DFT results

1. Li3PaGe2Se6 (C2/m): DFT-HSE06 calculated least direct gap 1.87 eV, calculated band gap with spin-orbit coupling 1.63 eV, calculated least direct gap with spin-orbit coupling 1.72 eV
2. Mn3O2F4 (C2/m, #12): DFT-HSE06 calculated least direct gap 2.20 eV
3. RbUOCl4 (C2/m, #12): DFT-HSE06 calculated least direct gap 3.82 eV
4. C13H10Br2N2O (P21212, #18): r2SCAN+rVV10 calculated least direct gap 3.85 eV
5. Na6HfF12 (P-1, #2): DFT-HSE06 calculated least direct gap 2.10 eV, calculated band gap with spin-orbit coupling 2.10 eV
6. GeI2 (R-3m): DFT-HSE06 calculated least direct gap 2.63 eV, calculated band gap with spin-orbit coupling 2.44 eV, calculated least direct gap with spin-orbit coupling 2.45 eV [observed: GeI2 (P-3m1): band gap 2.59 eV (optical measurement)]
7. Pb2Ac2O7 (Fd-3m): DFT-HSE06 calculated least direct gap 1.77 eV, calculated band gap with spin-orbit coupling 1.73 eV, calculated least direct gap with spin-orbit coupling 1.73 eV
8. K4PdAs2S8 (P-1): r2SCAN+rVV10 calculated least direct gap 1.80 eV
9. CrNbI6 (Cm, #8): r2SCAN+U+rVV10 calculated least direct gap 0.26 eV, calculated band gap with spin-orbit coupling 0.23 eV
10. Mn3WO6 (R-3, #148): DFT-HSE06 calculated least direct gap 2.86 eV, calculated band gap with spin-orbit coupling 2.63 eV
11. Fr3PaS4 (Cmmm, #65): DFT-HSE06 calculated least direct gap 2.72 eV, calculated band gap with spin-orbit coupling 2.27 eV, calculated least direct gap with spin-orbit coupling 2.47 eV
12. C11H14BrNO2 (P-1, #2): DFT-HSE06 calculated least direct gap 4.69 eV, calculated band gap with spin-orbit coupling 4.69 eV
13. Li3NiCr3S8 (R-3m): DFT-HSE06 calculated least direct gap 0.81 eV
14. CdGa4Sb4S (R3m, #160): DFT-HSE06 calculated least direct gap 0.76 eV, calculated band gap with spin-orbit coupling 0.52 eV, calculated least direct gap with spin-orbit coupling 0.52 eV
15. Tc(HF2)F4 (P-1): DFT-HSE06 calculated least direct gap 2.51 eV
16. ordered Rb0.5K1.5UTe3 (C2/m, #12): DFT-HSE06 calculated least direct gap 1.93 eV